DFT results

AuN4Sr8 (R-3m), strained +1.2% in shear between [11-20] and [0001] by DFT-LDA → theoretical band gap 0.00 eV
In$_5$GaAlP$_7$ (R3m, rhombohedral), biaxial ε$_∥$ = -1.2%, (0001) plane by HSE06 hybrid DFT → theoretical E$_g$ (direct) 1.548 eV
cinnabar CdTe (P3121) by WC (remark: doubtful: the gap is so narrow that the bands may be crossed or inverted) → theoretical band gap 0.09 eV; vs expt.: CdTe (F-43m): band gap = 1.5 eV (bulk)
MnCdS2 (P-4m2) by r2SCAN meta-GGA (remark: not the ground state) → theoretical band gap 1.44 eV; vs expt.: Mn0.5Cd0.5S (alloy): optical gap = 2.24 eV (powder, direct-gap plot, (αhν)^2, diffuse reflectance Tauc plot)
Mg$_2$TaN$_3$ (Cmce, orthorhombic) by WC → m$_e$* 0.38 m0
Sr$_2$Pt$_3$ZnGe$_4$ (P$\bar{4}$m2, tetragonal) by DFT (PBEsol) (remark: without LO-TO splitting) → maximum zone-center phonon frequency (no LO-TO splitting) 222 1/cm
thortveitite-type manganese(II) pyrovanadate, biaxial ε$_∥$ = -0.8%, (001) plane by r²SCAN+SOC → highest spin moment of any atom 4.470 μB, maximum on-site orbital magnetic moment (absolute value) 0.002 μB; vs expt.: unstrained Mn2V2O7 (alpha, triclinic, P-1): ordered moment = 5.19 μB (single crystal, for Mn, 4 K, single-crystal neutron diffraction refinement)
NaLiCa$_2$I$_6$ (R3, rhombohedral) by r2SCAN meta-GGA → volume per atom 37.6 Å^3/atom
TiNbPd$_8$ (P4/m, tetragonal), 4 GPa by HSE06 hybrid DFT → theoretical band gap 0.00 eV
Ag$_2$CaCl$_4$ (C2/m, monoclinic) by PET-OMAD-S (machine-learned potential) → heat of formation -1.28 eV/atom
WPt6Zn (P4/mmm) by LDA+SOC → density of states within about 0.2 eV of the Fermi energy 0.519 states/eV per atom
Rb$_4$HfSe$_4$ (I$\bar{4}$2m, tetragonal), biaxial ε$_∥$ = +1.5%, (001) plane by DFT (PBEsol) → volume per atom 48.9 Å^3/atom
Pt7Pb (Fm-3m), -1% biaxial strain in the (110) plane by SevenNet-0 (machine-learned potential) → strain energy E$_s$ 1.553 meV per atom, average in-plane stress (σ$_{xx}$ + σ$_{yy}$)/2 (tensile > 0) -1.496 GPa
HfGe (Immm, orthorhombic), in the unit cell of TaGe by r2SCAN meta-GGA → theoretical band gap 0.00 eV; vs expt.: unstrained HfGe (Pnma): band gap = 0 eV (metallic, no gap)
Cd$_7$Se$_6$Te (R3m, rhombohedral) by MACE-MPA-0 (machine-learned potential) (remark: without LO-TO splitting) → maximum zone-center phonon frequency (no LO-TO splitting) 181 1/cm
BaSrCrNbO$_6$ (F$\bar{4}$3m, cubic), AFM stacking of FM (111) layers by HSE06 hybrid DFT → highest spin moment of any atom 2.807 μB
Zr$_2$MoSi$_2$ (P4/mbm, tetragonal) by PET-OMAD-S (machine-learned potential) → incompressibility 156 GPa
Ta$_4$TiAl$_3$ (Fmmm, orthorhombic) by r2SCAN meta-GGA → density of states within about 0.2 eV of the Fermi energy 0.831 states/eV per atom
SnMg$_5$Se$_4$Te$_2$ (P3m1, trigonal) by vdW-DF3-opt1 (remark: doubtful: it includes the strain energy of another functional's geometry) → heat of formation -0.94 eV/atom
RuCo2Ni2Al5 (R3m) by PET-OMat-S (machine-learned potential) → volume per atom 12.2 Å^3/atom
SnTi$_3$C$_2$Se$_2$ (P3m1, trigonal) by DFT (PBEsol) → density of states within about 0.2 eV of the Fermi energy 0.391 states/eV per atom
Nb$_2$Co$_4$AlGa (I$\bar{4}$m2, tetragonal) by DFT (PBEsol) → heat of formation -0.30 eV/atom
GaAlSe$_2$ (I4/mcm, tetragonal), biaxially strained by +1.5% in the (001) plane, cell otherwise fixed by DFT (PBEsol) → theoretical band gap 0.00 eV
Tl$_2$CdSiS$_4$ (I$\bar{4}$2m, tetragonal) by MACE-MPA-0 (machine-learned potential) → volume per atom 26.1 Å^3/atom
infinite-layer LaNiO$_2$ by r²SCAN+SOC → density of states within about 0.2 eV of the Fermi energy 0.118 states/eV per atom, highest spin moment of any atom 0.932 μB, maximum on-site orbital magnetic moment (absolute value) 0.069 μB
Lu$_5$HfN$_6$ (C2/m, monoclinic) by r2SCAN meta-GGA → density of states within about 0.4 eV of the Fermi energy 0.111 states/eV per atom
SrLaF$_5$ (C2/c, monoclinic) by r2SCAN meta-GGA → heat of formation -4.36 eV/atom
Zr$_3$W$_2$ (I4/mmm, tetragonal), +1.6% uniaxial strain parallel to [001] by MACE-MPA-0 (machine-learned potential) → volume per atom 20.1 Å^3/atom
SrCdSSe (R3m, rhombohedral) by LDA+U → m$_h$* (harmonic average over directions) 0.463 m0
SrCaMg$_4$Al$_4$N$_8$ (P1, triclinic), biaxial ε$_∥$ = +2.25%, (001) plane by DFT (PBEsol) → strain energy E$_s$ 9.485 meV per atom, average in-plane stress (σ$_{xx}$ + σ$_{yy}$)/2 (tensile > 0) 5.513 GPa
C$_4$H$_{12}$Si (Pnma, orthorhombic) by rVV10 → volume per atom 9.0 Å^3/atom
La$_4$GeZrO$_{10}$ (Amm2, orthorhombic), in the unit cell of La$_4$HfZrO$_{10}$ by r2SCAN meta-GGA → mean NN distance 2.124 Å, average distance from the Ge site to its 6 nearest neighbors 2.012 Å